Sc<sub>6</sub>AsS<sub>3</sub> (space group P2<sub>1</sub>/m) by r2SCAN -> phonon-limited resistivity at 300 K 147.6 μΩ cm
magnesite (MgCO<sub>3</sub>) (space group R-3c), temperature: 300 by Boltzmann equation in PET-MAD, on a structure that the potential relaxed and DFT didn't -> mean lattice thermal conductivity at 300 K by the Boltzmann equation in a learned potential 17.37 W/(m K), lattice thermal conductivity in its best direction at 300 K by the Boltzmann equation in a learned potential 18.02 W/(m K), lattice thermal conductivity in its worst direction at 300 K by the Boltzmann equation in a learned potential 17.05 W/(m K), ratio of the best direction's lattice thermal conductivity to the worst's at 300 K by the Boltzmann equation in a learned potential 1.06, mean lattice thermal conductivity with one isotope of each element at 300 K by the Boltzmann equation in a learned potential 17.86 W/(m K), mean width of the phonons, as a share of their frequency, at 300 K by the Boltzmann equation in a learned potential 1.00 %; vs experiment: thermal conductivity = 7.95 W/(m K) (polycrystal, 99% dense, 308 K, measured on a machined disk)